Calculated properties

Task: estimate the HSE06 result for Ba3Zr2S7 (C2).
Answer: calculated Eg (direct) 1.51 eV
In experiments on Ba3Zr2S7 (P42/mnm), the band gap is 1.28 eV (single crystal, 295 K, photoluminescence peak).

Task: estimate the HSE06 result for SiBAsO6 (C2).
Answer: calculated Eg (direct) 6.67 eV

Task: estimate the optB86b-vdW result for In5O5(OH)Cl4 (P21/m).
Answer: calculated Eg (direct) 2.15 eV

Q: What does HSE06 give for monoclinic MgZn₂O₃ (Cc)?
A: The calculated Eg (direct) is 3.34 eV, the ρ is 4.73 g/cm3 and the energy relative to the most stable decomposition products is 25 meV atom⁻¹.
Measurements on MgZn2O3 (alloy, P63mc) find a band gap of 3.99 eV (film, optical transmission).

Task: estimate the HSE06 result for Co8Mn7CrS16 (P-4).
Answer: calculated Eg (direct) 1.63 eV

Task: estimate the r2SCAN+U result for cubic tungstia (P2₁3).
Answer: calculated Eg (direct) 3.62 eV
As measured, WO3 (P21/c) has a smallest direct gap of 3.5 eV (direct optical gap, photoelectrochemical).

Task: estimate the HSE06 result for 1T-platinum disulphide (P-3m1).
Answer: calculated Eg (direct) 1.61 eV and calculated band-gap energy (incl. SOC) 1.30 eV
As measured, PtS2 (P-3m1) has a band gap of 0.7 eV (powder, quoted from Hulliger).

Task: estimate the HSE06 result for orthorhombic TlGaO₃ (Pnma).
Answer: calculated Eg (direct) 1.68 eV and calculated band-gap energy (incl. SOC) 1.68 eV

Task: estimate the r2SCANh result for CaUZr22O24N16 (Pmm2).
Answer: calculated Eg (direct) 3.00 eV, calculated band-gap energy (incl. SOC) 2.74 eV, ρ 5.22 g/cm3 and energy relative to the most stable decomposition products 15 meV atom⁻¹

Task: estimate the HSE06 result for tetragonal BeAu₂O₄ (P4/nmm).
Answer: calculated Eg (direct) 3.17 eV and calculated band-gap energy (incl. SOC) 3.04 eV

Q: What does HSE06 give for monoclinic (COS)(CO₂)₅ (Pc)?
A: The calculated Eg (direct) is 6.16 eV.

Task: estimate the HSE06 result for BaGe2O5 (Cmce).
Answer: calculated Eg (direct) 3.91 eV and calculated band-gap energy (incl. SOC) 3.91 eV